Calculated properties

CdAlSbS [R3m] by r2SCAN meta-GGA → cell parameter a 4.284 angstrom, lattice constant c 20.64 angstrom, ρ_calc 4.453 g/cm³, average nearest-neighbor distance ⟨dNN⟩ 2.463 angstrom
Ra2SrBr6 [P-62m] by HSE06+BSE → RI at 589 nm (incl. excitons) 2.030
Cd3Zn2Se2Te3 [Imm2] by PET-OMat-S (machine-learned potential) (remark: without LO-TO splitting) → maximum zone-center phonon frequency (no LO-TO splitting) 189 cm^-1
GaAl3BP5 [R3m], on the lattice of GaAl3BAs5 by SevenNet-l3i5 (machine-learned potential) (remark: without LO-TO splitting) → maximum zone-center phonon frequency (no LO-TO splitting) 635 cm^-1
Hf2Zr2C [P-3m1] by r2SCAN meta-GGA → c-axis resistivity scaling figure of merit (ρ0λ) 30.96 10⁻¹⁶ Ω m²
VTaNb [I4mm] by r2SCAN meta-GGA → density of states within about 0.2 eV of the Fermi energy 1.494 states/eV per atom, mean Fermi speed 4.031 10⁵ m/s, Drude ħω_p (rms average over x, y and z) 7.037 eV, in-plane Drude plasma frequency 7.502 eV, c-axis unscreened plasma energy 5.999 eV, ρ0λ averaged over transport directions 4.885 10⁻¹⁶ Ω m²
LaAuS2 [Pmma] by MACE-MPA-0 (machine-learned potential) → bulk modulus B 49 GPa
Sr6Pb2SO [Fm-3m] by MACE-MPA-0+D3(BJ) (machine-learned potential) (remark: doubtful: the cell and its end members may not have kept one structure) → mixing energy relative to Sr3PbO and Sr3PbS in the Pm-3m structure 15.97 meV per atom
In2GaP2Sb [I-4m2], at 2 GPa by DFT (PBEsol) → theoretical smallest direct gap 0.175 eV
Cd2LaS3 [P-3m1] by HSE06 hybrid DFT → elastic stiffness coefficient c33 113.6 GPa, elastic stiffness coefficient c44 26.90 GPa, polycrystalline Poisson's ratio ν (Hill average) 0.308, polycrystalline P-wave velocity 3.965 km s⁻¹, transverse elastic wave velocity in the polycrystal 2.087 km s⁻¹, Debye temperature ΘD from the average sound velocity 246.7 K
MgPt2Al [I4/mmm] by vdW-DF3-opt1 → theoretical energy band gap 0.00 eV
Mg5SSeTe3 [R3m], -1.6% uniaxial strain along [0001] by DFT (PBEsol) → E_strained − E_unstrained 1.212 meV per atom, applied uniaxial stress (σ > 0 for tension) -0.813 GPa
HfTiAuCu [P4mm] by r2SCAN meta-GGA → cell parameter a 3.302 angstrom, lattice constant c 6.135 angstrom, ρ_calc 12.09 g/cm³, average nearest-neighbor distance ⟨dNN⟩ 2.745 angstrom
TaTiW3 [I4mm] by PBEsol+DMFT → theoretical energy band gap 0.00 eV
YVOSe2 [C2/m], at 2.5 GPa by r2SCAN meta-GGA → density of states within about 0.2 eV of the Fermi energy 0.097 states/eV per atom, spin polarisation in the vicinity of the Fermi level 79.59 %, largest on-site spin moment 1.921 μ_B
BaHfIrAl [F-43m] by BEEF-vdW → optical constant k at λ = 193 nm 2.353
RuCuBi2O6 [R3], at 6 GPa by HSE06 hybrid DFT (remark: not the ground state) → magnetic moment per atom 0.30 Bohr magnetons per atom
zinc-blende BP [F-43m] by BLYP (remark: without LO-TO splitting) → maximum zone-center phonon frequency (no LO-TO splitting) 774 cm^-1; vs experiment: highest zone-centre phonon 794 cm⁻¹ (zinc blende, 300 K, Raman scattering)
Ti4C2GeCd [P-6m2] by SCAN (remark: doubtful: it includes the strain energy of another functional's geometry) → formation energy -0.81 eV per atom
LaRhP [P-6m2] by HSE06 hybrid DFT → density of states within about 0.2 eV of the Fermi energy 0.452 states/eV per atom, mean Fermi speed 6.012 10⁵ m/s
Sn2Se [P63/mmc] by HISS (remark: doubtful: it relaxed to a cell whose proportions differ from the given one's by over 8%) → lowest optical-branch frequency at the BZ center (negative for an imaginary mode) -72.95 cm^-1
PtPdIn [C2/m] by r2SCAN meta-GGA → minimum first-shell distance around Pd 2.743 angstrom, maximum first-shell bond length around palladium 3.027 angstrom
TaMo5 [P2/m], -2% uniaxial strain along [100] by r2SCAN meta-GGA → maximum first-shell bond length around tantalum 2.777 angstrom, mean transverse strain ε_trans 0.666 %
MgHgSeTe [R3m] by BEEF-vdW (remark: doubtful: the gap is so narrow that the bands may be inverted) → electron band mass 0.04 mₑ